Computed values

compound; symmetry; method; near-Fermi-level density of states (DOS, window half-width ≈ 0.2 eV) [states/eV per atom]; mean magnitude of the group velocity on the Fermi surface [10⁵ m/s]; electron spin polarization in an energy window around EF [%]; maximum local spin moment [μ_B]; expt.
L10 CoPt; P4/mmm, #123; v2-sregTM; 0.831; 4.417; -55.05; 1.945; ordered moment = 1.7 μB (for Co, on a powder)